{"compound": "Al4CuPt5", "space_group": "P4/mmm", "method": "PBEsol", "N(E) within ~0.2 eV of EF [states/eV per atom]": 0.275}
{"compound": "chromium titanium aluminum carbide (TiCr2AlC2)", "space_group": "P63/mmc", "system": "[0001] axis strained uniaxially by -1%", "method": "HSE06", "net spin moment [Bohr magnetons per atom]": 0.73}
{"compound": "Bi4Zn2Sr2CaBa", "space_group": "Cm", "system": "-1.5% biaxial strain parallel to (001)", "method": "PBEsol", "energy difference ΔE with respect to the unstrained lattice [meV per atom]": 2.699, "half-trace of the in-plane stress tensor (compression negative) [GPa]": -0.857}
{"compound": "ditantalum silicide (Ta2Si)", "space_group": "I4/mcm", "system": "[100] axis strained uniaxially by -1.6%", "method": "HSE06", "volume per atom [Å^3/atom]": 15.9}
{"compound": "C2N2S2Se", "space_group": "Pnma", "system": "+3.6% (001) biaxial strain, out-of-plane dimension fixed", "method": "r²SCAN+D3(BJ)", "mean distance to the closest neighbouring atom [Å]": 1.463, "shortest C nearest-neighbour distance [Å]": 1.163, "distance from C to its farthest first-shell neighbor [Å]": 1.163}
{"compound": "HfSc3N4", "space_group": "Cmmm", "method": "MACE-MPA-0 (machine-learned potential)", "wavenumber of the lowest-lying optical phonon at the Brillouin zone centre (negative if imaginary) [cm⁻¹]": 143.2}
{"compound": "lead aluminate (PbAl2O4)", "space_group": "P21/m", "method": "HSEsol", "calculated lowest direct band-gap energy E_dir [eV]": 3.890}
{"compound": "Ga2AuPSe2", "space_group": "I-4m2", "system": "in the AgGa2PSe2 lattice", "method": "r2SCAN", "mean distance to the closest neighbouring atom [Å]": 2.440, "Au-site bond length averaged over the 4 nearest neighbours [Å]": 2.617}
{"compound": "In4Ca3O9", "space_group": "R32", "method": "LAK", "remark": "doubtful", "harmonic mean of the directional hole effective masses [m0]": 1.695}
{"compound": "Cr2YSi2", "space_group": "I4/mmm", "system": "+2% biaxial strain parallel to (001)", "method": "PBEsol", "out-of-plane strain ε⊥ for the (001) orientation [%]": -1.250}
{"compound": "TaCuLi2Se2S2", "space_group": "Fmm2", "method": "r2SCAN", "volume per atom [Å^3/atom]": 22.0}
{"compound": "CoPO", "space_group": "P213", "method": "WC", "heat of formation [eV atom⁻¹]": -1.06}
{"compound": "sodium chloride (NaCl)", "space_group": "R3m", "system": "in the AgCl lattice", "method": "MACE-MPA-0 (machine-learned potential)", "elastic stiffness c11 [GPa]": 29.08, "elastic stiffness c12 [GPa]": 26.98, "elastic stiffness c13 [GPa]": 24.33, "elastic stiffness c33 [GPa]": 28.12, "elastic stiffness c44 [GPa]": 1.88}
{"compound": "RbReO4", "space_group": "I41/a", "system": "+3% biaxial strain in the (100) plane", "method": "GW (G0W0@PBE)", "calculated lowest direct band-gap energy E_dir [eV]": 7.268}
{"compound": "NpCo2Ge2", "space_group": "I4/mmm", "method": "PBEsol", "net spin moment [Bohr magnetons per atom]": 0.80}
{"compound": "Al2In2Li4Se3S5", "space_group": "P1", "system": "+0.5% biaxial strain parallel to (100)", "method": "r2SCAN", "remark": "doubtful", "harmonic mean of the directional hole effective masses [m0]": 0.700}
{"compound": "Nb2Cu2SeS5", "space_group": "Cm", "method": "PBEsol", "volume per atom [Å^3/atom]": 16.3}
{"compound": "C7H9N", "space_group": "Fdd2", "experimental value": "a = 13.782, b = 14.805, c = 6.317 Å (120 K, diffraction, on the paper's own axes)", "method": "r²SCAN+D3(BJ)", "lattice parameter along the a axis [Å]": 13.58, "length of lattice vector b [Å]": 14.50, "lattice parameter c [Å]": 6.202, "crystallographic density Dx [g/cc]": 1.165, "mean distance to the closest neighbouring atom [Å]": 1.132}
{"compound": "Cs2ReCl6", "space_group": "Fm-3m", "method": "SCAN", "net spin moment [Bohr magnetons per atom]": 0.33}
{"compound": "BiNa3Se4", "space_group": "C2/m", "system": "in the Ag3BiSe4 lattice", "method": "LDA", "N(E) within ~0.2 eV of EF [states/eV per atom]": 0.910}
{"compound": "Al3BAs4", "space_group": "R3m", "method": "HSE06", "volume per atom [Å^3/atom]": 20.6}
{"compound": "Sn2Au2Te3", "space_group": "Cmce", "method": "PBEsol", "heat of formation [eV atom⁻¹]": -0.15}
{"compound": "Pb2PdNiO8", "space_group": "Imm2", "method": "PBEsol+DMFT", "calculated bandgap [eV]": 0.43}
{"compound": "Al4Ga2P5As", "space_group": "P3m1", "method": "evGW@r²SCAN", "calculated bandgap [eV]": 2.19}
{"compound": "C4H5N3Te", "space_group": "P-1", "method": "r²SCAN+D3(BJ)", "heat of formation [eV atom⁻¹]": 0.05}
{"compound": "AsIn2AlO6", "space_group": "R3", "method": "HSE12s", "calculated lowest direct band-gap energy E_dir [eV]": 4.140}
{"compound": "Cu7Cd", "space_group": "Fm-3m", "method": "GFN1-xTB (tight binding)", "isotropic aggregate VP [km s⁻¹]": 3.270, "transverse acoustic velocity vT in polycrystalline form [km s⁻¹]": 1.256, "Debye temperature from elastic constants [K]": 173.8}
{"compound": "Cu2Ge2PBi3", "space_group": "C2", "method": "r2SCAN", "average first-shell bond length around the Ge site [Å]": 2.348}
{"compound": "WNb2HfC3", "space_group": "R3m", "system": "under 6 GPa", "method": "revTPSS", "N(E) within ~0.2 eV of EF [states/eV per atom]": 0.410}
{"compound": "SnTi2Zn2O8", "space_group": "C2/m", "method": "HSE06", "Zn-site bond length averaged over the 6 nearest neighbours [Å]": 2.419}
{"compound": "Cr2Ti3C2N3", "space_group": "I4mm", "system": "in the Zr3Cr2C2N3 lattice", "method": "PBEsol+DMFT", "largest lasting magnetic moment of any d shell in the paramagnetic regime [Bohr magnetons]": 3.339, "maximum instantaneous local moment of a d shell [Bohr magnetons]": 3.527}
{"compound": "ZrCu2S3", "space_group": "P21/m", "method": "r²SCAN+D3(BJ)", "lattice parameter along the a axis [Å]": 6.539, "length of lattice vector b [Å]": 3.648, "lattice parameter c [Å]": 9.585, "crystallographic density Dx [g/cc]": 4.601, "mean distance to the closest neighbouring atom [Å]": 2.329, "angle between the a and c axes of the conventional cell [degrees]": 96.82}